First-principles data

orthorhombic BaNiO3 (Pnma), temperature: 300 | r2SCAN | lattice thermal conductivity in its best direction at 300 K by the Boltzmann equation in r2SCAN 40.28 W/(m K) | mean lattice thermal conductivity with one isotope of each element at 300 K by the Boltzmann equation in r2SCAN 16.96 W/(m K) | share of the heat-carrying phonons' scattering that is by four-phonon collisions at 300 K by the Boltzmann equation in r2SCAN 10.7 % | free path beyond which half of the heat is carried at 300 K by the Boltzmann equation in r2SCAN 20.3 nm | lattice thermal conductivity along a at 300 K by the Boltzmann equation in r2SCAN 40.28 W/(m K) | lattice thermal conductivity along b at 300 K by the Boltzmann equation in r2SCAN 3.22 W/(m K)
orthorhombic LaY3Rh3PtSbTe3 (Amm2), temperature: 300 | r2SCAN | lattice thermal conductivity in its best direction at 300 K by the Boltzmann equation in r2SCAN 2.00 W/(m K) | mean lattice thermal conductivity with one isotope of each element at 300 K by the Boltzmann equation in r2SCAN 1.72 W/(m K) | share of the heat-carrying phonons' scattering that is by four-phonon collisions at 300 K by the Boltzmann equation in r2SCAN 12.1 % | free path beyond which half of the heat is carried at 300 K by the Boltzmann equation in r2SCAN 24.9 nm | lattice thermal conductivity along a at 300 K by the Boltzmann equation in r2SCAN 2.00 W/(m K) | lattice thermal conductivity along b at 300 K by the Boltzmann equation in r2SCAN 1.49 W/(m K)
rhombohedral MoO3 (R3), temperature: 300 | r2SCAN | lattice thermal conductivity in its best direction at 300 K by the Boltzmann equation in r2SCAN 4.06 W/(m K) | mean lattice thermal conductivity with one isotope of each element at 300 K by the Boltzmann equation in r2SCAN 3.64 W/(m K) | share of the heat-carrying phonons' scattering that is by four-phonon collisions at 300 K by the Boltzmann equation in r2SCAN 8.0 % | free path beyond which half of the heat is carried at 300 K by the Boltzmann equation in r2SCAN 12.7 nm | lattice thermal conductivity along a at 300 K by the Boltzmann equation in r2SCAN 3.41 W/(m K) | lattice thermal conductivity along b at 300 K by the Boltzmann equation in r2SCAN 3.41 W/(m K)
InSbSi2Te6 (R3), temperature: 300 | r2SCAN+rVV10 | lattice thermal conductivity in its best direction at 300 K by the Boltzmann equation in r2SCAN 2.23 W/(m K) | mean lattice thermal conductivity with one isotope of each element at 300 K by the Boltzmann equation in r2SCAN 1.74 W/(m K) | share of the heat-carrying phonons' scattering that is by four-phonon collisions at 300 K by the Boltzmann equation in r2SCAN 5.0 % | free path beyond which half of the heat is carried at 300 K by the Boltzmann equation in r2SCAN 45.5 nm | lattice thermal conductivity along a at 300 K by the Boltzmann equation in r2SCAN 2.23 W/(m K) | lattice thermal conductivity along b at 300 K by the Boltzmann equation in r2SCAN 2.23 W/(m K)
triclinic Cs3Al3OSe4S (P-1) | r2SCAN | lattice thermal conductivity in its best direction at 300 K by the Boltzmann equation in r2SCAN 1.26 W/(m K)
rhombohedral Pt16Sn16S15 (R3) | r2SCAN | lattice thermal conductivity in its best direction at 300 K by the Boltzmann equation in r2SCAN 6.38 W/(m K)
zinc-blende BP (F-43m), temperature: 300 | r2SCAN+rVV10 | lattice thermal conductivity in its best direction at 300 K by the Boltzmann equation in r2SCAN 481.61 W/(m K) | mean lattice thermal conductivity with one isotope of each element at 300 K by the Boltzmann equation in r2SCAN 537.44 W/(m K) | share of the heat-carrying phonons' scattering that is by four-phonon collisions at 300 K by the Boltzmann equation in r2SCAN 2.1 % | free path beyond which half of the heat is carried at 300 K by the Boltzmann equation in r2SCAN 627.9 nm | lattice thermal conductivity along a at 300 K by the Boltzmann equation in r2SCAN 481.61 W/(m K) | lattice thermal conductivity along b at 300 K by the Boltzmann equation in r2SCAN 481.61 W/(m K); vs observed: thermal conductivity = 500 W/(m K) (cubic, 298 K)
monoclinic CsRbCdSiSe4 (C2/c) | r2SCAN+rVV10 | lattice thermal conductivity in its best direction at 300 K by the Boltzmann equation in r2SCAN 0.41 W/(m K)
delafossite CuFeO2, temperature: 300 | r2SCAN+rVV10 (remark: without scattering by spins) | lattice thermal conductivity in its best direction at 300 K by the Boltzmann equation in r2SCAN 26.40 W/(m K) | mean lattice thermal conductivity with one isotope of each element at 300 K by the Boltzmann equation in r2SCAN 18.72 W/(m K) | lattice thermal conductivity along a at 300 K by the Boltzmann equation in r2SCAN 14.35 W/(m K) | lattice thermal conductivity along b at 300 K by the Boltzmann equation in r2SCAN 14.35 W/(m K) | lattice thermal conductivity along c at 300 K by the Boltzmann equation in r2SCAN 26.40 W/(m K); vs observed: thermal conductivity = 6 W/(m K) (304 K)
AuAlO2 (R-3m), temperature: 300 | r2SCAN | lattice thermal conductivity in its best direction at 300 K by the Boltzmann equation in r2SCAN 40.60 W/(m K) | mean lattice thermal conductivity with one isotope of each element at 300 K by the Boltzmann equation in r2SCAN 38.84 W/(m K) | share of the heat-carrying phonons' scattering that is by four-phonon collisions at 300 K by the Boltzmann equation in r2SCAN 12.0 % | free path beyond which half of the heat is carried at 300 K by the Boltzmann equation in r2SCAN 47.6 nm | lattice thermal conductivity along a at 300 K by the Boltzmann equation in r2SCAN 40.60 W/(m K) | lattice thermal conductivity along b at 300 K by the Boltzmann equation in r2SCAN 40.60 W/(m K)
monoclinic Ge9O3N10 (P2_1/m) | r2SCAN | lattice thermal conductivity in its best direction at 300 K by the Boltzmann equation in r2SCAN 42.62 W/(m K)
Be2GeSiN4 (I-42m), temperature: 300 | r2SCAN | lattice thermal conductivity in its best direction at 300 K by the Boltzmann equation in r2SCAN 110.39 W/(m K) | mean lattice thermal conductivity with one isotope of each element at 300 K by the Boltzmann equation in r2SCAN 121.63 W/(m K) | share of the heat-carrying phonons' scattering that is by four-phonon collisions at 300 K by the Boltzmann equation in r2SCAN 1.6 % | free path beyond which half of the heat is carried at 300 K by the Boltzmann equation in r2SCAN 228.6 nm | lattice thermal conductivity along a at 300 K by the Boltzmann equation in r2SCAN 110.39 W/(m K) | lattice thermal conductivity along b at 300 K by the Boltzmann equation in r2SCAN 110.39 W/(m K)
half-Heusler ZrRuTe, temperature: 300 | r2SCAN+rVV10 | lattice thermal conductivity in its best direction at 300 K by the Boltzmann equation in r2SCAN 19.35 W/(m K) | mean lattice thermal conductivity with one isotope of each element at 300 K by the Boltzmann equation in r2SCAN 21.26 W/(m K) | share of the heat-carrying phonons' scattering that is by four-phonon collisions at 300 K by the Boltzmann equation in r2SCAN 4.2 % | free path beyond which half of the heat is carried at 300 K by the Boltzmann equation in r2SCAN 54.8 nm | lattice thermal conductivity along a at 300 K by the Boltzmann equation in r2SCAN 19.35 W/(m K) | lattice thermal conductivity along b at 300 K by the Boltzmann equation in r2SCAN 19.35 W/(m K)
trigonal ZnBe7O8 (P3m1), temperature: 300 | r2SCAN | lattice thermal conductivity in its best direction at 300 K by the Boltzmann equation in r2SCAN 51.55 W/(m K) | mean lattice thermal conductivity with one isotope of each element at 300 K by the Boltzmann equation in r2SCAN 46.89 W/(m K) | share of the heat-carrying phonons' scattering that is by four-phonon collisions at 300 K by the Boltzmann equation in r2SCAN 3.8 % | free path beyond which half of the heat is carried at 300 K by the Boltzmann equation in r2SCAN 53.4 nm | lattice thermal conductivity along a at 300 K by the Boltzmann equation in r2SCAN 41.70 W/(m K) | lattice thermal conductivity along b at 300 K by the Boltzmann equation in r2SCAN 41.70 W/(m K)
InO (I4/mmm) | r2SCAN | lattice thermal conductivity in its best direction at 300 K by the Boltzmann equation in r2SCAN 25.16 W/(m K)
monoclinic Ca2Ge3O8 (C2/m), temperature: 300 | r2SCAN | lattice thermal conductivity in its best direction at 300 K by the Boltzmann equation in r2SCAN 10.15 W/(m K) | mean lattice thermal conductivity with one isotope of each element at 300 K by the Boltzmann equation in r2SCAN 7.66 W/(m K) | share of the heat-carrying phonons' scattering that is by four-phonon collisions at 300 K by the Boltzmann equation in r2SCAN 6.0 % | free path beyond which half of the heat is carried at 300 K by the Boltzmann equation in r2SCAN 42.1 nm | lattice thermal conductivity along a at 300 K by the Boltzmann equation in r2SCAN 7.36 W/(m K) | lattice thermal conductivity along b at 300 K by the Boltzmann equation in r2SCAN 5.96 W/(m K)
orthorhombic SiS2 (Pna2_1), temperature: 300 | r2SCAN | lattice thermal conductivity in its best direction at 300 K by the Boltzmann equation in r2SCAN 8.33 W/(m K) | mean lattice thermal conductivity with one isotope of each element at 300 K by the Boltzmann equation in r2SCAN 7.18 W/(m K) | share of the heat-carrying phonons' scattering that is by four-phonon collisions at 300 K by the Boltzmann equation in r2SCAN 13.3 % | free path beyond which half of the heat is carried at 300 K by the Boltzmann equation in r2SCAN 49.0 nm | lattice thermal conductivity along a at 300 K by the Boltzmann equation in r2SCAN 7.13 W/(m K) | lattice thermal conductivity along b at 300 K by the Boltzmann equation in r2SCAN 5.83 W/(m K)
orthorhombic CsGaP2 (P2_12_12_1) | r2SCAN | lattice thermal conductivity in its best direction at 300 K by the Boltzmann equation in r2SCAN 1.88 W/(m K)
delafossite CuAlO2 (R-3m), temperature: 300 | r2SCAN | lattice thermal conductivity in its best direction at 300 K by the Boltzmann equation in r2SCAN 72.13 W/(m K) | mean lattice thermal conductivity with one isotope of each element at 300 K by the Boltzmann equation in r2SCAN 62.22 W/(m K) | share of the heat-carrying phonons' scattering that is by four-phonon collisions at 300 K by the Boltzmann equation in r2SCAN 10.2 % | free path beyond which half of the heat is carried at 300 K by the Boltzmann equation in r2SCAN 81.0 nm | lattice thermal conductivity along c at 300 K by the Boltzmann equation in r2SCAN 72.13 W/(m K); vs observed: thermal conductivity = 3.5 W/(m K) (delafossite, 298 K, bulk material)
orthorhombic Be2SnGeP4 (Pmn2_1) | r2SCAN | lattice thermal conductivity in its best direction at 300 K by the Boltzmann equation in r2SCAN 45.02 W/(m K) | rise in the lattice thermal conductivity in r2SCAN at 300 K with one isotope of each element 18.5 %
monoclinic AuAsTe (C2/c), temperature: 300 | r2SCAN+rVV10 | lattice thermal conductivity in its best direction at 300 K by the Boltzmann equation in r2SCAN 4.89 W/(m K) | mean lattice thermal conductivity with one isotope of each element at 300 K by the Boltzmann equation in r2SCAN 3.69 W/(m K) | share of the heat-carrying phonons' scattering that is by four-phonon collisions at 300 K by the Boltzmann equation in r2SCAN 8.7 % | free path beyond which half of the heat is carried at 300 K by the Boltzmann equation in r2SCAN 42.8 nm | lattice thermal conductivity along a at 300 K by the Boltzmann equation in r2SCAN 4.56 W/(m K) | lattice thermal conductivity along b at 300 K by the Boltzmann equation in r2SCAN 1.88 W/(m K)
RaHfSe3 (Pnma), temperature: 300 | r2SCAN+rVV10 | lattice thermal conductivity in its best direction at 300 K by the Boltzmann equation in r2SCAN 1.78 W/(m K) | mean lattice thermal conductivity with one isotope of each element at 300 K by the Boltzmann equation in r2SCAN 0.93 W/(m K) | share of the heat-carrying phonons' scattering that is by four-phonon collisions at 300 K by the Boltzmann equation in r2SCAN 11.7 % | free path beyond which half of the heat is carried at 300 K by the Boltzmann equation in r2SCAN 4.4 nm | lattice thermal conductivity along a at 300 K by the Boltzmann equation in r2SCAN 1.78 W/(m K) | lattice thermal conductivity along b at 300 K by the Boltzmann equation in r2SCAN 0.53 W/(m K)
tetragonal VOF3 (I4_1/a), temperature: 300 | r2SCAN | lattice thermal conductivity in its best direction at 300 K by the Boltzmann equation in r2SCAN 1.07 W/(m K) | mean lattice thermal conductivity with one isotope of each element at 300 K by the Boltzmann equation in r2SCAN 0.88 W/(m K) | share of the heat-carrying phonons' scattering that is by four-phonon collisions at 300 K by the Boltzmann equation in r2SCAN 22.0 % | free path beyond which half of the heat is carried at 300 K by the Boltzmann equation in r2SCAN 8.2 nm | lattice thermal conductivity along a at 300 K by the Boltzmann equation in r2SCAN 1.07 W/(m K) | lattice thermal conductivity along b at 300 K by the Boltzmann equation in r2SCAN 1.07 W/(m K)
cubic Ag3TaSe4 (P-43m), temperature: 300 | r2SCAN+rVV10 | lattice thermal conductivity in its best direction at 300 K by the Boltzmann equation in r2SCAN 1.50 W/(m K) | mean lattice thermal conductivity with one isotope of each element at 300 K by the Boltzmann equation in r2SCAN 1.50 W/(m K) | share of the heat-carrying phonons' scattering that is by four-phonon collisions at 300 K by the Boltzmann equation in r2SCAN 45.1 % | free path beyond which half of the heat is carried at 300 K by the Boltzmann equation in r2SCAN 38.3 nm | lattice thermal conductivity along a at 300 K by the Boltzmann equation in r2SCAN 1.50 W/(m K) | lattice thermal conductivity along b at 300 K by the Boltzmann equation in r2SCAN 1.50 W/(m K)
B3 ZnO, temperature: 300, grain: 20 | r2SCAN | lattice thermal conductivity in its best direction at 300 K by the Boltzmann equation in r2SCAN 52.90 W/(m K) | mean lattice thermal conductivity with one isotope of each element at 300 K by the Boltzmann equation in r2SCAN 59.42 W/(m K) | share of the heat-carrying phonons' scattering that is by four-phonon collisions at 300 K by the Boltzmann equation in r2SCAN 14.0 % | free path beyond which half of the heat is carried at 300 K by the Boltzmann equation in r2SCAN 122.7 nm | lattice thermal conductivity along a at 300 K by the Boltzmann equation in r2SCAN 52.90 W/(m K) | lattice thermal conductivity along b at 300 K by the Boltzmann equation in r2SCAN 52.90 W/(m K); vs observed: ZnO (wurtzite, P63mc): thermal conductivity = 60 W/(m K) (in the basal plane)
monoclinic Cu2CdGeSe2S2 (C2) | r2SCAN | lattice thermal conductivity in its best direction at 300 K by the Boltzmann equation in r2SCAN 3.96 W/(m K)
tetragonal GeTe2 (I-42d), temperature: 300 | r2SCAN | lattice thermal conductivity in its best direction at 300 K by the Boltzmann equation in r2SCAN 1.90 W/(m K) | mean lattice thermal conductivity with one isotope of each element at 300 K by the Boltzmann equation in r2SCAN 1.51 W/(m K) | share of the heat-carrying phonons' scattering that is by four-phonon collisions at 300 K by the Boltzmann equation in r2SCAN 15.4 % | free path beyond which half of the heat is carried at 300 K by the Boltzmann equation in r2SCAN 20.5 nm | lattice thermal conductivity along a at 300 K by the Boltzmann equation in r2SCAN 1.27 W/(m K) | lattice thermal conductivity along b at 300 K by the Boltzmann equation in r2SCAN 1.27 W/(m K)
rhombohedral Ge4SiTe5 (R3m), temperature: 300 | r2SCAN+rVV10 | lattice thermal conductivity in its best direction at 300 K by the Boltzmann equation in r2SCAN 3.47 W/(m K) | mean lattice thermal conductivity with one isotope of each element at 300 K by the Boltzmann equation in r2SCAN 2.88 W/(m K) | share of the heat-carrying phonons' scattering that is by four-phonon collisions at 300 K by the Boltzmann equation in r2SCAN 12.1 % | free path beyond which half of the heat is carried at 300 K by the Boltzmann equation in r2SCAN 14.9 nm | lattice thermal conductivity along a at 300 K by the Boltzmann equation in r2SCAN 3.47 W/(m K) | lattice thermal conductivity along b at 300 K by the Boltzmann equation in r2SCAN 3.47 W/(m K)
monoclinic CsHgGaTe3 (C2/c), temperature: 300 | r2SCAN | lattice thermal conductivity in its best direction at 300 K by the Boltzmann equation in r2SCAN 0.35 W/(m K) | mean lattice thermal conductivity with one isotope of each element at 300 K by the Boltzmann equation in r2SCAN 0.28 W/(m K) | share of the heat-carrying phonons' scattering that is by four-phonon collisions at 300 K by the Boltzmann equation in r2SCAN 22.6 % | free path beyond which half of the heat is carried at 300 K by the Boltzmann equation in r2SCAN 4.2 nm | lattice thermal conductivity along a at 300 K by the Boltzmann equation in r2SCAN 0.34 W/(m K) | lattice thermal conductivity along b at 300 K by the Boltzmann equation in r2SCAN 0.35 W/(m K)
TaBO4 (I41/amd), temperature: 300 | r2SCAN | lattice thermal conductivity in its best direction at 300 K by the Boltzmann equation in r2SCAN 51.85 W/(m K) | mean lattice thermal conductivity with one isotope of each element at 300 K by the Boltzmann equation in r2SCAN 46.15 W/(m K) | share of the heat-carrying phonons' scattering that is by four-phonon collisions at 300 K by the Boltzmann equation in r2SCAN 2.5 % | free path beyond which half of the heat is carried at 300 K by the Boltzmann equation in r2SCAN 186.8 nm | lattice thermal conductivity along a at 300 K by the Boltzmann equation in r2SCAN 43.05 W/(m K) | lattice thermal conductivity along b at 300 K by the Boltzmann equation in r2SCAN 43.05 W/(m K)
cubic In4AsP3 (P-43m), temperature: 300 | r2SCAN+rVV10 | lattice thermal conductivity in its best direction at 300 K by the Boltzmann equation in r2SCAN 40.76 W/(m K) | mean lattice thermal conductivity with one isotope of each element at 300 K by the Boltzmann equation in r2SCAN 40.92 W/(m K) | share of the heat-carrying phonons' scattering that is by four-phonon collisions at 300 K by the Boltzmann equation in r2SCAN 29.8 % | free path beyond which half of the heat is carried at 300 K by the Boltzmann equation in r2SCAN 755.4 nm | lattice thermal conductivity along a at 300 K by the Boltzmann equation in r2SCAN 40.76 W/(m K) | lattice thermal conductivity along b at 300 K by the Boltzmann equation in r2SCAN 40.76 W/(m K)
monoclinic Mg6Se5S (C2/m) | r2SCAN | lattice thermal conductivity in its best direction at 300 K by the Boltzmann equation in r2SCAN 5.71 W/(m K)